Calculated properties

[GW (G₀W₀@PBEsol)] MgSnP2O8 in C2/m, no. 12: calculated widest band gap in the vicinity of the Fermi level = 5.682 eV, calculated occupied-unoccupied gap = 5.682 eV
[LDA] KMnCl3 in P-1, no. 2, neutral Cl vacancy defect (site 1 of 3), 30-atom cell (remark: doubtful: the moment doesn't fit the electron count, so bands are partly filled on this k-mesh): net spin magnetization integrated over the cell = 0.680 μ_B, highest spin magnetic moment among all atomic sites = 4.471 μ_B
[HSE06] BaAlBO3F2 in P-62c, Sn substituting for Al, 1 in 6: calculated widest band gap in the vicinity of the Fermi level = 3.988 eV, calculated occupied-unoccupied gap = 1.411 eV, net spin magnetization integrated over the cell = 1 μ_B, highest spin magnetic moment among all atomic sites = 0.197 μ_B [experiment: undoped BaAlBO3F2 (P-62c): optical gap 7.52 eV (UV absorption edge)]
[PBEsol] AuAg5(1 0 1) surface in P4/mmm, no. 123, 11.2 Å film (remark: doubtful): density of electronic states g(E) within roughly 0.2 eV on either side of the Fermi level = 0.260 states/eV per atom
[HSE06] Cd4HgS4Se in P1, no. 1, Bi substituting for S (site 4 of 4), 1 in 12: calculated widest band gap in the vicinity of the Fermi level = 0.495 eV, calculated occupied-unoccupied gap = 0.495 eV, net spin magnetization integrated over the cell = 1 μ_B, highest spin magnetic moment among all atomic sites = 0.281 μ_B
[rVV10] Ca2BiAsO6 in Cmc2_1, no. 36, Sb substituting for Bi, 1 in 4 (remark: doubtful: it includes the strain energy of another functional's geometry): energy of substitution = -0.1 eV
[MS1] L12 Au3Cu, Hg substituting for Au, 16.7% Hg: density of electronic states g(E) within roughly 0.4 eV on either side of the Fermi level = 0.283 states/eV per atom
[r²SCAN] YbGa2Al2 in I4/mmm, no. 139: ΔEf = -0.4 eV per atom
[HSE06] Cu5AlP in P4/mmm, no. 123: density of electronic states g(E) within roughly 0.4 eV on either side of the Fermi level = 0.229 states/eV per atom
[HSE06] Y6NiSb2 in P-62m, no. 189: density of electronic states g(E) within roughly 0.4 eV on either side of the Fermi level = 0.575 states/eV per atom, near-EF spin polarization = 1.93 %, highest spin magnetic moment among all atomic sites = 0.433 μ_B
[PBEsol] Ti5TaC5 in P-1, no. 2, neutral Ti vacancy defect (site 2 of 3), 33-atom cell, from the pure elements: ΔEf = 7.2 eV
[PBEsol] Cs2RhF4Cl2(1 0 0) surface in I4/mmm, no. 139, 3.5 Å film: electron affinity (EA) = 5.9 eV
[LDA] CuAl2Se4 in I-42m, As substituting for Se, 1 in 20: density of electronic states g(E) within roughly 0.4 eV on either side of the Fermi level = 0.410 states/eV per atom
[PBEsol+DMFT] BaCo2P4 in I4/mmm, no. 139, Fe substituting for Co, 1 in 8: maximum long-time d-shell magnetic moment in the paramagnetic phase = 0.373 μ_B, largest instantaneous d-shell magnetic moment = 1.694 μ_B
[HSE06] PtPd5 in P-6m2, no. 187: density of electronic states g(E) within roughly 0.2 eV on either side of the Fermi level = 1.542 states/eV per atom
[HSE06] Y8PtSe3S4 in R-3m, no. 166: density of electronic states g(E) within roughly 0.4 eV on either side of the Fermi level = 0.385 states/eV per atom
[LDA] Rb2NiCl5 in I4mm, (100) surface, 7.0 Å film: IP = 6.3 eV
[PBEsol] Cs4RuO4 in I4/m, no. 87 (remark: not the ground state): net magnetization = 0.2 μ_B/atom
[r²SCAN+D3(BJ)] Hf3TaS2Te5Se in Pm, no. 6: average distance from Hf to the nearest atom = 2.532 Å
[r²SCAN] PdAuIn2 in Fm-3m, (110) surface, 9.4 Å film: average nearest-neighbor distance ⟨dNN⟩ = 2.825 Å, distance between the top and bottom atomic planes of the slab = 7.550 Å, minimum nearest-neighbour distance = 2.728 Å
[LAK] TiNH in P4/nmm: R(589 nm) = 35.08 %, n at 589 nm = 3.876, extinction coefficient at 589 nm = 0.327, n at 193 nm = 2.073, extinction coefficient at 193 nm = 1.633
[HSE06] WRu3Si2 in P4/mmm, (110) surface, 8.1 Å film: calculated band gap = 0.0 eV
[PET-MAD-S 1.6 (machine-learned potential)] La3Au2Ag3 in P-62m, no. 189: bulk modulus K = 60 GPa
[rev-vdW-DF2] NiSi2 in I4/mmm, under -0.75% of biaxial strain in the (001) plane: density of electronic states g(E) within roughly 0.4 eV on either side of the Fermi level = 0.285 states/eV per atom
[r²SCAN] Nb5Ir4Pd(1 1 0) surface in P4/mmm, no. 123, 6.0 Å film: average nearest-neighbor distance ⟨dNN⟩ = 2.647 Å, distance between the top and bottom atomic planes of the slab = 4.284 Å, minimum nearest-neighbour distance = 2.540 Å
[PBEsol] ScSeS(0 0 1) surface in C2/m, no. 12, 5.0 Å film: IP = 5.1 eV
[HSE06] chalcopyrite AgInSe2 in I-42d, (110) surface, 4.3 Å film: calculated band gap = 2.8 eV [experiment: bulk AgInSe2 (chalcopyrite, I-42d): band gap 1.24 eV (300 K)]
[r²SCAN] Y2Pt2Sn in P4/mbm, no. 127: unit-cell edge length a = 7.717 Å, cell parameter along the c axis = 3.693 Å, theoretical density = 10.37 g/cm3, average nearest-neighbor distance ⟨dNN⟩ = 2.873 Å, average distance between Sn and its 14 nearest neighbours = 3.339 Å
[PET-OMAD-S (machine-learned potential)] ordered Sn0.6Si0.3Ge0.1 in Imm2, no. 44: mean atomic volume = 29 Å3/atom
[BEEF-vdW] HfZr2Ti4N7 in R3m, no. 160: density of electronic states g(E) within roughly 0.4 eV on either side of the Fermi level = 0.401 states/eV per atom
[r²SCAN+SOC] Ba2Pd3Ga4Sn in C222, no. 21: density of electronic states g(E) within roughly 0.4 eV on either side of the Fermi level = 0.518 states/eV per atom
[LDA] ScNbN2 in P63/mmc, (11-20) surface, 7.6 Å film (remark: doubtful: it includes the strain energy of another functional's geometry): surface energy per unit area = 3.4 J m⁻²